At the HSE06 hybrid DFT level, FrRbCu$_{2}$Te$_{2}$ (No. 8) shows a calculated largest E$_{g}$ near the Fermi energy of 1.210 eV and a calculated E$_{gap}$ (HOMO-LUMO) of 1.210 eV.
According to HSE06 hybrid DFT, KNaLaNbO$_{5}$ (No. 129) has a calculated largest E$_{g}$ near the Fermi energy of 5.088 eV and a calculated E$_{gap}$ (HOMO-LUMO) of 5.088 eV.
According to HSE06 hybrid DFT, LiCdPSe$_{4}$ (No. 82) has a calculated largest E$_{g}$ near the Fermi energy of 2.854 eV and a calculated E$_{gap}$ (HOMO-LUMO) of 2.854 eV.
At the HLE16 level, a neutral As-on-P antisite (site 1 of 2) in Ga4PAs3 (Cm) (32-atom cell) shows a calculated largest E$_{g}$ near the Fermi energy of 1.039 eV and a calculated E$_{gap}$ (HOMO-LUMO) of 1.039 eV. In experiments on Ga4PAs3 (alloy, F-43m), the band gap is 1.72 eV (film, photoluminescence).
According to DD-PBE0, Cd$_{3}$Zn$_{2}$SSe$_{4}$ (No. 8) has a calculated largest E$_{g}$ near the Fermi energy of 1.487 eV and a calculated E$_{gap}$ (HOMO-LUMO) of 1.487 eV.
According to r²SCAN+D3(BJ), a P-for-S substitution (site 1 of 5) in Cs$_{2}$Ba$_{3}$Cu$_{2}$Sb$_{2}$S$_{10}$ (No. 2) (1-in-20 replacement) has a calculated largest E$_{g}$ near the Fermi energy of 1.098 eV and a calculated E$_{gap}$ (HOMO-LUMO) of 0.436 eV.
According to GGA-PBEsol, Ba$_{2}$ZnSe$_{3}$ (No. 62) has a calculated largest E$_{g}$ near the Fermi energy of 1.656 eV and a calculated E$_{gap}$ (HOMO-LUMO) of 1.656 eV.
According to PBE0, a neutral Cl vacancy in Ag2PbMnCl6 (R-3) (30-atom cell) (remark: doubtful) has a calculated largest E$_{g}$ near the Fermi energy of 1.687 eV.
According to rVV10, silicon phosphide (No. 164) has a calculated largest E$_{g}$ near the Fermi energy of 0.329 eV and a calculated E$_{gap}$ (HOMO-LUMO) of 0.329 eV. Experimentally, SiP (Cmc21) has a band gap of 1.71 eV.
According to HSE06 hybrid DFT, Se substituting for O (site 1 of 2) in SiO2 (Ibam) (4.17% Se) has a calculated largest E$_{g}$ near the Fermi energy of 5.438 eV and a calculated E$_{gap}$ (HOMO-LUMO) of 5.438 eV. Experimentally, undoped SiO2 (phase not stated) has a band gap of 9.0 eV (indirect).
At the AM05 level, LaVO4 (P21/c) shows a calculated largest E$_{g}$ near the Fermi energy of 3.519 eV and a calculated E$_{gap}$ (HOMO-LUMO) of 3.519 eV. As measured, it has a band gap of 3.5 eV (monoclinic monazite, powder).
According to B1WC, an As-for-P substitution (site 3 of 3) in InAl$_{2}$P$_{3}$ (No. 9) (1-in-24 replacement) has a calculated largest E$_{g}$ near the Fermi energy of 2.345 eV and a calculated E$_{gap}$ (HOMO-LUMO) of 2.345 eV.
At the r²SCAN0 level, CsAg$_{3}$Br$_{6}$ (No. 1) shows a calculated largest E$_{g}$ near the Fermi energy of 2.919 eV.
According to M08-HX, a neutral S vacancy (site 1 of 4) in Cd$_{4}$HgS$_{4}$Se (No. 8) (periodic cell with 30 atoms) has a calculated largest E$_{g}$ near the Fermi energy of 3.314 eV and a calculated E$_{gap}$ (HOMO-LUMO) of 3.314 eV.
At the HSE06 hybrid DFT level, a Si-for-As substitution in AsP$_{3}$ (No. 146) (1-in-18 replacement) shows a calculated largest E$_{g}$ near the Fermi energy of 1.308 eV and a calculated E$_{gap}$ (HOMO-LUMO) of 0.000 eV.
At the r²SCAN+SOC level, a neutral As vacancy (site 2 of 4) in Ga$_{7}$P$_{3}$As$_{4}$ (No. 44) (periodic cell with 28 atoms) shows a calculated largest E$_{g}$ near the Fermi energy of 0.233 eV and a calculated E$_{gap}$ (HOMO-LUMO) of 0.000 eV.